Simulation summary

- ZnSnSbP (space group Cc, no. 9): derived from HSE06, and from the study of doping limits (r2SCAN, against HSE06's band edges) width of the Fermi-level window between the doping limits 1.01 eV
- AgCuCdSiTeSe3 (space group P1): r2SCAN+rVV10 calculated E_g 0.6 eV
- L21 Co2MnGa, (110) facet, slab: large: RPBE E_ads(O) from RPBE -0.659 eV
- SrCu3Sb2 (space group C2/m, no. 12): r2SCAN meta-GGA heat of formation -0.4 eV per atom
- ErIrPb (space group P-62m, no. 189): r2SCAN meta-GGA crystallographic density D_x 14.61 g cm⁻³, energy above the convex hull of competing phases 31 meV atom⁻¹, D(E_F) 0.53 per eV per atom
- Ca3Zr2O7 (space group Cmcm, no. 63): r2SCAN meta-GGA atomic volume 14 Å^3/atom
- Ga2Ti2O7 (space group P21/c, no. 14), point defect Co_Ga: r2SCAN, against HSE06's band edges E_C − E_D 3.94 eV, defect acceptor level above the valence band edge 2.65 eV, depth of the defect's deepest level from the nearer band edge 2.37 eV
- hexagonal palladium silicide: revTPSS heat of formation -0.8 eV per atom [measured: formation enthalpy -240 kJ/mol (298 K)]
- SrYScTe4 (space group P2/m, no. 10): r2SCAN meta-GGA heat of formation -1.7 eV per atom
- Ba2Al2I (space group P63/mmc, no. 194): HSE06 hybrid DFT calculated E_g 0.0 eV
- Sc4RhIn3 (space group P4/mmm, no. 123): r2SCAN meta-GGA heat of formation -0.7 eV per atom
- Ba3MgO (space group Pm-3m), (100) surface: r2SCAN meta-GGA (remark: on the Ba2O side of (100), nearest to O) dissociation barrier of adsorbed H2 (r2SCAN) 0.22 eV, kinetic barrier to dissociative adsorption of H2 gas with the r2SCAN meta-GGA 0.13 eV, r2SCAN final-state (FS) energy of H2 split into neighbouring adsorbates -0.02 eV, r²SCAN transition state energy for dissociative chemisorption of H2 0.13 eV
- calcium ferrite-type CaAl2O4: r2SCAN+rVV10 heat of formation -3.4 eV per atom [measured: CaAl2O4 (orthorhombic): formation enthalpy -2326 kJ/mol]
- Hf3CdN (space group Pm-3m, no. 221), (111) facet: r2SCAN meta-GGA surface formation energy 1.9 J/m²
- namansilite (NaMnSi2O6): r2SCAN+U net spin moment 0.4 Bohr magnetons per atom
- MnNi4Zn3 (space group P4/mmm, no. 123): r2SCAN meta-GGA incompressibility 164 GPa
- PrZnSbO (space group P4/nmm), (101) surface: r2SCAN+rVV10 surface formation energy 0.9 J/m²
- Ca2Pt2Al (space group C2/c, no. 15): r2SCAN meta-GGA heat of formation -1.1 eV per atom
- Hf2InN (space group P63/mmc, no. 194), point defect S_i: r2SCAN meta-GGA (remark: with one N atom pushed out of its site) ΔV_rel(S_i) 24.3 Å3
- La2MgCo2 (space group Cmmm, no. 65): DFT (PBEsol) heat of formation -0.1 eV per atom
- Sr6GaN5 (space group P63/mcm, no. 193): HSE06 hybrid DFT atomic volume 21 Å^3/atom [measured: volume 20.85 Å³/atom (173 K, diffraction)]
- Li4Co3Mn(PO4)4 (space group Pm): r2SCAN+U surface oxygen vacancy formation energy 4.41 eV
- HfZr4C5 (space group I4/mmm), neutral C vacancy, C-rich: r2SCAN meta-GGA energy of formation 1.1 eV
- LaBiO3 (space group R3c, no. 161), point defect Bi_La: the study of a defect (r2SCAN, against HSE06's band edges) ΔH_f of the defect at E_F = E_VBM + E_g/2 in its most favorable growth limit 0.46 eV